Computed values

## trigonal Re4SeTe7 [P3m1, No. 156]
rev-vdW-DF2 results
magnetic moment: 0.08 μ_B/atom

## monoclinic Fe-Ru-Ni compound Fe2RuNi [P2/m, No. 10]
PBEsol results
magnetic moment: 1.14 μ_B/atom

## Mn2AlSb [P21], +1% uniaxial strain along [001]
PBEsol results
magnetic moment: 1.07 μ_B/atom

## tetragonal Fe-Co-Pt compound Fe4Co3Pt [P4/mmm, No. 123], on the lattice of Fe4Co3Ni
PBE results
magnetic moment: 2.05 μ_B/atom

## monoclinic strontium manganese iron fluoride (SrMnFeF7) [C2, No. 5]
PBE+U results
magnetic moment: 0.00 μ_B/atom

## orthorhombic Fe-Ir-Pd-Ni compound Fe2Ir3PdNi2 [Pmm2, No. 25]
PBE results
remark: not the ground state
magnetic moment: 0.94 μ_B/atom

## LiCoPO4 [R-3]
HSE06 results
magnetic moment: 0.43 μ_B/atom
observed: LiCoPO4 (olivine, orthorhombic, Pnma): saturation moment per atom = 0.5143 μB (along b, pulsed-field magnetization)

## tetragonal hafnium zirconium vanadium oxide (HfZrV2O8) [P422, No. 89]
PBE results
magnetic moment: 0.17 μ_B/atom

## vanadium ditelluride (VTe2), 2D form
RPBE results
magnetic moment: 0.25 μ_B/atom

## tetragonal Mn-Fe-Ni compound Mn3FeNi12 [P4/mmm, No. 123]
RPBE results
magnetic moment: 1.19 μ_B/atom

## cubic zinc manganese selenide (ZnMn2Se4) [Fd-3m, No. 227]
PBE results
magnetic moment: 1.13 μ_B/atom

## rhombohedral nickel bromide (NiBr3) [R-3, No. 148], on the lattice of CrBr3
LDA results
magnetic moment: 0.25 μ_B/atom

## hexagonal NbReS2Se2 [P-6m2, No. 187]
r2SCAN+D3(BJ) results
magnetic moment: 0.07 μ_B/atom

## trigonal VSiC2 [P3m1, No. 156]
RPBE results
magnetic moment: 0.07 μ_B/atom

## rhombohedral tantalum chromium carbide (Ta4CrC5) [R-3m, No. 166]
LDA results
magnetic moment: 0.00 μ_B/atom

## CrVTe4 [P2/m]
rev-vdW-DF2 results
magnetic moment: 0.60 μ_B/atom

## Mn3PtPdNi [Pmm2]
PBEsol results
remark: not the ground state
magnetic moment: 2.20 μ_B/atom

## Mn2CuSSe2 [P3m1]
LDA results
magnetic moment: 1.32 μ_B/atom

## Fe2CoPd5 [P4/mmm], +1.5% biaxial strain in the (100) plane
WC results
magnetic moment: 1.22 μ_B/atom

## cubic barium copper ruthenium oxide (BaCu3Ru4O12) [Im-3, No. 204]
PBEsol results
magnetic moment: 0.00 μ_B/atom

## orthorhombic MnFeSeTe [Pmm2, No. 25]
PBEsol results
magnetic moment: 0.92 μ_B/atom

## orthorhombic Y-Ni-Cd compound Y6Ni2Cd [Immm, No. 71]
PBE results
magnetic moment: 0.00 μ_B/atom

## trigonal MoVS2Te2 [P3m1, No. 156]
r2SCAN+rVV10 results
magnetic moment: 0.15 μ_B/atom

## orthorhombic iron cobalt nickel boride (Fe2CoNiB2) [Fmm2, No. 42], +0.75% biaxial strain in the (001) plane
LDA results
remark: doubtful
magnetic moment: 0.62 μ_B/atom